First-principles data

crystal	space group	case	experiment	method	remark	volume [Å³ per atom]
NaCsGeF6	F-43m, #216	-	-	GGA-PBE	-	18
WO3	Cmcm	+3.6% uniaxial strain along [001]	unstrained WO3 (P21/c): volume = 13.24 Å³/atom (diffraction)	MACE-MPA-0 (machine-learned potential)	-	15
Ga2PAs	R3m, #160	-	-	GFN1-xTB (tight binding)	-	23
antifluorite Na2S	Fm-3m, #225	-	volume = 23.39 Å³/atom (diffraction)	r2SCAN meta-GGA	-	23
Cs2FeCdC6N6	Fm-3m, #225	-1.2% (001) biaxial strain	-	SevenNet-0 (machine-learned potential)	-	19
hcp Ag	P63/mmc	started as hcp	volume = 17.81 Å³/atom (diffraction)	DFT-LDA	-	16
SnSi5C6	Cm, #8	-3.6% (001) biaxial strain	-	GFN1-xTB (tight binding)	-	11
Mo3P	I-42m, #121	-1.5% uniaxial strain parallel to [001]	unstrained Mo3P (I-42m): volume = 14.46 Å³/atom (173 K, diffraction)	PET-OMat-S (machine-learned potential)	-	15
Ca2Mn2O5	Pbam, #55	-	-	GGA-PBEsol	not the ground state	11
Ta4InTe4Se4	F-43m, #216	-	-	r2SCAN meta-GGA	-	26
hexagonal Pt2Si	-	+1.2% (0001) biaxial strain	unstrained Pt2Si (I4/mmm): volume = 15.49 Å³/atom (diffraction)	PW91	-	15
BiBr3	P6322, #182	-4.5% (0001) biaxial strain	unstrained BiBr3 (C2/m): volume = 36.37 Å³/atom (diffraction)	rev-vdW-DF2	-	33
Ag2PdO2	Immm, #71	-	volume = 13.56 Å³/atom (diffraction)	GGA-PBEsol	-	13
Ta5P6	P63/mcm	+2% uniaxial strain along [11-20]	-	GGA-PBE	-	17
rhombohedral BiFeO3	R3c, #161	P = 3 GPa	BiFeO3 (R3c) at ambient pressure: volume = 12.46 Å³/atom (298 K, diffraction)	GGA-PBE	-	12
PtCoGeSi	Pm	at 7.5 GPa	-	GGA-PBEsol	-	13